Computed values

compound, space group, system, observed, functional, volume [Å³ per atom]
zinc-blende HgSe, F-43m, -1% uniaxial strain along [111], unstrained HgSe (F-43m): volume = 27.98 Å³/atom (diffraction), r²SCAN, 29